Simulation summary

1. Mn$_{2}$SeTe (P$\bar{6}$m2): DFT-LDA avg. Fermi velocity v$_{F}$ 3.333 10⁵ m/s, maximum local spin moment 4.149 Bohr magnetons
2. GaZn intermetallic (P$\bar{6}$m2), using the CdZn cell parameters: DFT (PBE) (remark: doubtful) avg. Fermi velocity v$_{F}$ 13.61 10⁵ m/s
3. AuSn3 (Pm-3m): LDA (VWN) avg. Fermi velocity v$_{F}$ 8.497 10⁵ m/s
4. In$_{2}$Sn intermetallic (Fm$\bar{3}$m), using the Mg$_{2}$Sn cell parameters: optB86b-vdW avg. Fermi velocity v$_{F}$ 9.779 10⁵ m/s
5. TaNbAsP (P3m1): SCAN (remark: doubtful) avg. Fermi velocity v$_{F}$ 3.147 10⁵ m/s
6. NiCu2 (I4/mmm), on the lattice of PtCu2: DFT (PBE) avg. Fermi velocity v$_{F}$ 4.264 10⁵ m/s
7. delta-TaN (Fm$\bar{3}$m): DFT (PBEsol) avg. Fermi velocity v$_{F}$ 10.34 10⁵ m/s
8. B11 TiAg (P4/nmm), +1.5% biaxial strain in the (001) plane: r2SCAN meta-GGA (remark: doubtful) avg. Fermi velocity v$_{F}$ 3.168 10⁵ m/s
9. GePb3 (P-4m2), at 2 GPa: DFT (PBE) (remark: doubtful) avg. Fermi velocity v$_{F}$ 5.840 10⁵ m/s
10. CuAl intermetallic (P4/mmm): r2SCAN meta-GGA (remark: doubtful) avg. Fermi velocity v$_{F}$ 8.694 10⁵ m/s
11. Ru3Co (Pmm2): DFT (PBEsol) (remark: doubtful) avg. Fermi velocity v$_{F}$ 3.643 10⁵ m/s
12. Nb$_{2}$CuAl intermetallic (Pmmm), (001) in-plane biaxial strain of +0.5%: BLYP (remark: doubtful) avg. Fermi velocity v$_{F}$ 3.407 10⁵ m/s
13. cobalt nickel tin silicide (CoNiSnSi) (P4mm), under biaxial strain of -1.5% in the (001) plane, other dimensions fixed: DFT (PBE) avg. Fermi velocity v$_{F}$ 3.223 10⁵ m/s
14. InFeNAs (P3m1): DFT-LDA (remark: doubtful) avg. Fermi velocity v$_{F}$ 5.649 10⁵ m/s
15. NiCd intermetallic (P$\bar{6}$m2): r2SCAN meta-GGA (remark: doubtful) avg. Fermi velocity v$_{F}$ 4.486 10⁵ m/s
16. TbH2 (Fm-3m), -2.25% biaxial strain in the (111) plane, other dimensions held: DFT (PBEsol) (remark: not the ground state) avg. Fermi velocity v$_{F}$ 0.579 10⁵ m/s, degree of spin polarisation around E$_{F}$ -93.00 %, maximum local spin moment 5.792 Bohr magnetons, E$_{strain}$ 6.902 meV/atom, mean in-plane stress σ$_{∥}$ (positive = tensile) -4.542 GPa; vs measured: unstrained TbH2 (Fm-3m): ordered moment 7.6 μB (for Tb, 4.6 K, neutron diffraction)